First-principles data

* InIrF$_{6}$ (space group #12): r2SCAN+rVV10 avg. Bader charge (In) 2.22 e, avg. Bader charge (Ir) 1.78 e, avg. Bader charge (F) -0.67 e
* Cs$_{2}$Li$_{2}$PaSe$_{4}$ (space group #12): r2SCAN+rVV10 shortest Li–Se bond length 2.54 angstrom, shortest Pa–Se bond length 2.86 angstrom, shortest Cs–Se bond length 3.63 angstrom
* NaW$_{2}$O$_{5}$(AsO$_{4}$) (space group #19): DFT-r2SCAN oxygen 2p occupation number per atom 4.8, centre of gravity of the occupied O 2p states with respect to the top of the valence band -2.47 eV
* La2TaIr3 (space group R-3m): DFT-r2SCAN wavelength of the dip in reflectivity 400 nm, reflectance at the dip 47 %
* NiPt$_{5}$Ga$_{2}$ (space group #55): DFT-r2SCAN E$_{form}$ -0.46 eV atom⁻¹
* Cu$_{3}$PSe$_{4}$ (space group #215): DFT-r2SCAN atomic volume 20.5 Å3/atom [measured: Cu3PSe4 (Pmn21): volume = 20.39 Å³/atom (diffraction)]
* K$_{2}$B$_{4}$O$_{5}$(OH)$_{4}$·H$_{2}$O (space group #2): DFT-r2SCAN calculated VBM–CBM gap 5.92 eV
* Ba$_{2}$Cu$_{3}$Au (space group #69): DFT-r2SCAN interband ε$_{2}$ at 0.5 eV 29, interband ε$_{2}$ at 0.75 eV 28, interband ε$_{2}$ at 1 eV 20, interband ε$_{2}$ at 1.25 eV 16, interband ε$_{2}$ at 1.5 eV 19, interband ε$_{2}$ at 2 eV 12
* ZrMnRh$_{4}$Zn$_{2}$ (space group #123): DFT-r2SCAN product of resistivity and electron mean free path along the least favourable axis 20.4 ×10⁻¹⁶ Ω m²
* NiPdS$_{2}$ (space group #115): DFT-r2SCAN shortest Ni–S bond length 2.20 angstrom, shortest Pd–S bond length 2.32 angstrom
* TlMg$_{2}$In$_{2}$Cl$_{7}$ (space group #12): r2SCAN+rVV10 m*$_{DOS}$ (electrons) 1.1 m_0, electron effective density of states (Nc) at 300 K 2.8e+19 per cm³, E$_{CB2}$ − E$_{CB1}$ 0.13 eV, hole effective mass 1.6 m_0, density of states effective mass of holes 3.3 m_0, effective density of states at the valence band edge at 300 K 1.5e+20 per cm³
* VOF3 (space group Cm): r2SCAN+rVV10 atomic volume 12.1 Å3/atom [measured: VOF3 (P21/c): volume = 13.02 Å³/atom (183 K, diffraction)]